DFT results

At the DFT-PBEsol level, PdFeOTe [P4/nmm] (at 3 GPa) shows a length of lattice vector a of 3.846 Å, a cell length c of 8.165 Å, a crystal density of 8.412 g cm⁻³, an average nearest-neighbor distance ⟨dNN⟩ of 2.307 Å, a shortest center-to-vertex distance in the Pd coordination polyhedron of 2.674 Å and a maximum first-shell Pd–neighbour separation r_max of 2.719 Å.
At the DFT-r2SCAN level, Fe3Si [Fm-3m] shows a length of lattice vector a of 5.625 Å, a crystal density of 7.299 g cm⁻³, an average nearest-neighbor distance ⟨dNN⟩ of 2.436 Å, a shortest center-to-vertex distance in the Si coordination polyhedron of 2.436 Å and a maximum first-shell Si–neighbour separation r_max of 2.436 Å. As measured, it has a = 5.653 Å and a density of 7.25 g/cm³ (D0_3, from lattice parameters).
According to DFT-r2SCAN, chalcopyrite zinc germanium phosphide [#122] has a length of lattice vector a of 5.444 Å, a cell length c of 10.72 Å, a crystal density of 4.178 g cm⁻³ and an average nearest-neighbor distance ⟨dNN⟩ of 2.339 Å. As measured, it has a = 5.465, c = 10.771 Å (chalcopyrite) and a density of 4.12 g/cm³ (single crystal).
According to DFT-r2SCAN, Mo6B3C [#38] has a length of lattice vector a of 3.132 Å, a unit-cell parameter b of 8.428 Å, a cell length c of 8.505 Å, a crystal density of 9.173 g cm⁻³ and an average nearest-neighbor distance ⟨dNN⟩ of 2.186 Å.
According to DFT-HSE06, GaAl3AsSb3 [Amm2] (at 2 GPa) has a length of lattice vector a of 4.235 Å, a unit-cell parameter b of 8.469 Å, a cell length c of 11.96 Å, a crystal density of 4.575 g cm⁻³, an average nearest-neighbor distance ⟨dNN⟩ of 2.548 Å and a shortest center-to-vertex distance in the Sb coordination polyhedron of 2.599 Å.
According to DFT-r2SCAN, Ta4Nb3 [#191] has a length of lattice vector a of 5.211 Å, a cell length c of 5.487 Å, a crystal density of 12.90 g cm⁻³, an average nearest-neighbor distance ⟨dNN⟩ of 2.712 Å, a shortest center-to-vertex distance in the Nb coordination polyhedron of 2.606 Å and a maximum first-shell Nb–neighbour separation r_max of 2.606 Å.
At the DFT-r2SCAN level, TeO3 (tellurium trioxide) [#182] shows a length of lattice vector a of 4.761 Å, a cell length c of 4.444 Å, a crystal density of 6.686 g cm⁻³ and an average nearest-neighbor distance ⟨dNN⟩ of 1.925 Å. Measurements on TeO3 (amorphous) find a density of 5075 kg/m³.
According to DFT-r2SCAN, Cs2WO2S2 [C2/c] (-2.25% biaxial strain in the (001) plane) has a length of lattice vector a of 11.75 Å, a unit-cell parameter b of 7.568 Å, a crystal density of 4.557 g cm⁻³, an average nearest-neighbor distance ⟨dNN⟩ of 2.260 Å, a shortest center-to-vertex distance in the W coordination polyhedron of 1.758 Å and a maximum first-shell W–neighbour separation r_max of 1.758 Å.
According to DFT-r2SCAN, inverse spinel magnesium gallate [#74] has a length of lattice vector a of 5.814 Å, a unit-cell parameter b of 5.898 Å, a cell length c of 8.241 Å, a crystal density of 5.352 g cm⁻³ and an average nearest-neighbor distance ⟨dNN⟩ of 1.907 Å. Measurements on MgGa2O4 (spinel, Fd-3m) find a density of 5.298 g/cm³ (X-ray density).
According to DFT-r2SCAN, Na2ZnSnSeS3 [#8] has a length of lattice vector a of 7.892 Å, a unit-cell parameter b of 7.787 Å, a cell length c of 7.698 Å, a crystal density of 3.279 g cm⁻³, an average nearest-neighbor distance ⟨dNN⟩ of 2.471 Å and a β angle of the conventional unit cell of 119.8 degrees.
At the DFT-r2SCAN level, CrB-type YGe shows a length of lattice vector a of 4.280 Å, a unit-cell parameter b of 10.73 Å, a cell length c of 3.958 Å, a crystal density of 5.900 g cm⁻³, an average nearest-neighbor distance ⟨dNN⟩ of 2.829 Å and a shortest center-to-vertex distance in the Ge coordination polyhedron of 2.687 Å. Experimentally, YGe (Cmcm) has a = 4.262, b = 10.694, c = 3.941 Å (powder, diffraction, on the paper's own axes).
According to DFT-PBEsol, Ac4Se3STe2 [#8] (+0.5% axial strain in the [010] direction) has a length of lattice vector a of 17.97 Å, a unit-cell parameter b of 4.991 Å, a cell length c of 8.600 Å, a crystal density of 7.023 g cm⁻³, an average nearest-neighbor distance ⟨dNN⟩ of 3.069 Å and a shortest center-to-vertex distance in the S coordination polyhedron of 2.934 Å.
According to DFT-r2SCAN, Ti6Ga2C [#123] (-1% axial strain in the [001] direction) has a length of lattice vector a of 4.139 Å, a cell length c of 7.899 Å, a crystal density of 5.384 g cm⁻³, an average nearest-neighbor distance ⟨dNN⟩ of 2.407 Å, a shortest center-to-vertex distance in the C coordination polyhedron of 2.069 Å and a maximum first-shell C–neighbour separation r_max of 2.102 Å.
According to DFT-PBEsol, MgCdZn2O4 [Cmmm] has a length of lattice vector a of 6.221 Å, a unit-cell parameter b of 8.745 Å, a cell length c of 3.084 Å, a crystal density of 6.561 g cm⁻³, an average nearest-neighbor distance ⟨dNN⟩ of 2.140 Å and a shortest center-to-vertex distance in the Mg coordination polyhedron of 2.092 Å.
According to DFT-PBEsol, Pd3Pb [Pm-3m] has a length of lattice vector a of 4.038 Å, a crystal density of 13.28 g cm⁻³, an average nearest-neighbor distance ⟨dNN⟩ of 2.855 Å and an avg. distance from Pb to its 12 NNs of 2.855 Å. As measured, Pd3Pb (Pm-3m) has a = 4.021 Å (Cu3Au type, alloy in Pd3Pb + Pd3Pb2 two-phase field, X-ray diffraction) and a density of 13.32 g/cm³ (zvyagintsevite).
At the DFT-HSE06 level, Pb2SnS3 [#71] shows a length of lattice vector a of 4.184 Å, a unit-cell parameter b of 5.922 Å, a cell length c of 12.56 Å, a crystal density of 6.717 g cm⁻³, an average nearest-neighbor distance ⟨dNN⟩ of 2.939 Å and a shortest center-to-vertex distance in the Pb coordination polyhedron of 2.962 Å.
According to DFT-r2SCAN, Mg2HfTiO6 [#146] (-0.75% axial strain in the [0001] direction) has a length of lattice vector a of 5.174 Å, a cell length c of 13.86 Å, a crystal density of 5.753 g cm⁻³, an average nearest-neighbor distance ⟨dNN⟩ of 1.964 Å, a shortest center-to-vertex distance in the Hf coordination polyhedron of 1.998 Å and a maximum first-shell Hf–neighbour separation r_max of 2.188 Å.
At the DFT-r2SCAN level, TiSiC2 [#156] (at 6 gigapascals) shows a length of lattice vector a of 3.213 Å, a cell length c of 5.060 Å, a crystal density of 3.670 g cm⁻³, an average nearest-neighbor distance ⟨dNN⟩ of 1.898 Å, a shortest center-to-vertex distance in the C coordination polyhedron of 1.859 Å and a maximum first-shell C–neighbour separation r_max of 2.094 Å.
At the DFT-r2SCAN level, NbCoMo4 [#35] (ε_biax = +1.6% in the (001) plane) shows a length of lattice vector a of 3.289 Å, a unit-cell parameter b of 4.386 Å, a cell length c of 12.73 Å, a crystal density of 9.687 g cm⁻³, an average nearest-neighbor distance ⟨dNN⟩ of 2.607 Å and a shortest center-to-vertex distance in the Co coordination polyhedron of 2.467 Å.
At the DFT-r2SCAN level, Cs2Ga2SeTe3 [#5] (remark: doubtful: two programs disagree under PBEsol) shows a length of lattice vector a of 12.04 Å.
According to r2SCAN+D3(BJ), Hf3PtSe8 [#164] has a length of lattice vector a of 3.737 Å, a cell length c of 24.11 Å, a crystal density of 7.756 g cm⁻³, an average nearest-neighbor distance ⟨dNN⟩ of 2.627 Å, a shortest center-to-vertex distance in the Pt coordination polyhedron of 2.515 Å and a maximum first-shell Pt–neighbour separation r_max of 2.515 Å.
According to DFT-HSE06, Ba3Hf2ZrO9 [Cmmm] has a length of lattice vector a of 5.912 Å, a unit-cell parameter b of 17.74 Å, a cell length c of 4.180 Å, a crystal density of 7.607 g cm⁻³ and an average nearest-neighbor distance ⟨dNN⟩ of 2.261 Å.
At the DFT-r2SCAN level, baddeleyite-type hafnium oxide (ε_biax = +1% in the (010) plane) shows a length of lattice vector a of 5.144 Å, a unit-cell parameter b of 5.114 Å, a cell length c of 5.322 Å, a crystal density of 10.12 g cm⁻³, an average nearest-neighbor distance ⟨dNN⟩ of 2.064 Å and a shortest center-to-vertex distance in the Hf coordination polyhedron of 2.029 Å. In experiments on HfO2 (P21/c), a = 5.117, b = 5.175, c = 5.291 Å (on the paper's own axes). In experiments on unstrained HfO2 (monoclinic, P21/c), the density is 10050 kg/m³.
According to DFT-r2SCAN, Ga2Al4N5As [#8] has a length of lattice vector a of 17.23 Å, a unit-cell parameter b of 3.259 Å, a cell length c of 5.266 Å, a crystal density of 4.406 g cm⁻³, an average nearest-neighbor distance ⟨dNN⟩ of 1.939 Å and a β angle of the conventional unit cell of 90.41 degrees.
At the DFT-r2SCAN level, pyrite-type SiN2 shows a length of lattice vector a of 4.440 Å, a crystal density of 4.257 g cm⁻³, an average nearest-neighbor distance ⟨dNN⟩ of 1.612 Å and an average distance from N to the nearest atom of 1.472 Å. In the lab, it shows a = 4.437 Å.
At the DFT-r2SCAN level, B3N2P [I-4m2] (-1.6% uniaxial strain along [110]) shows a length of lattice vector a of 2.767 Å, a cell length c of 11.90 Å, a crystal density of 3.333 g cm⁻³, an average nearest-neighbor distance ⟨dNN⟩ of 1.670 Å, a shortest center-to-vertex distance in the B coordination polyhedron of 1.630 Å and a maximum first-shell B–neighbour separation r_max of 1.635 Å.
According to DFT-HSE06, Li2Nb2Se3S [#156] has a length of lattice vector a of 3.452 Å, a cell length c of 13.40 Å, a crystal density of 5.629 g cm⁻³, an average nearest-neighbor distance ⟨dNN⟩ of 2.574 Å, a shortest center-to-vertex distance in the Nb coordination polyhedron of 2.510 Å and a maximum first-shell Nb–neighbour separation r_max of 2.600 Å.
According to DFT-r2SCAN, Fe2AlB2 MAB phase has a length of lattice vector a of 2.891 Å, a cell length c of 2.863 Å, a crystal density of 5.878 g cm⁻³, an average nearest-neighbor distance ⟨dNN⟩ of 1.999 Å and an avg. distance from Al to its 2 NNs of 2.252 Å. In experiments on it, a = 2.926, b = 11.032, c = 2.868 Å (powder XRD, on the paper's own axes).
According to DFT-HSE06, 2H-CuAlO2 [P63/mmc] has a length of lattice vector a of 2.855 Å, a cell length c of 11.29 Å, a crystal density of 5.108 g cm⁻³, an average nearest-neighbor distance ⟨dNN⟩ of 1.873 Å, a shortest center-to-vertex distance in the O coordination polyhedron of 1.861 Å and a maximum first-shell O–neighbour separation r_max of 1.908 Å. Experimentally, it has a = 2.863, c = 11.314 Å. Experimentally, CuAlO2 (rhombohedral, R-3m) has a density of 5.104 g/cm³ (X-ray).
According to DFT-PBEsol, La2InGa3Al4 [#38] has a length of lattice vector a of 6.103 Å, a unit-cell parameter b of 6.093 Å, a cell length c of 11.19 Å, a crystal density of 5.666 g cm⁻³ and an average nearest-neighbor distance ⟨dNN⟩ of 2.717 Å.
According to DFT-r2SCAN, IrRh2 [#164] has a length of lattice vector a of 2.696 Å, a cell length c of 6.612 Å, a crystal density of 15.87 g cm⁻³ and an average nearest-neighbor distance ⟨dNN⟩ of 2.694 Å.
At the DFT-r2SCAN level, Ni5Sn [#65] shows a length of lattice vector a of 3.674 Å, a unit-cell parameter b of 10.74 Å, a cell length c of 3.624 Å, a crystal density of 9.575 g cm⁻³, an average nearest-neighbor distance ⟨dNN⟩ of 2.489 Å and an avg. distance from Sn to its 12 NNs of 2.599 Å.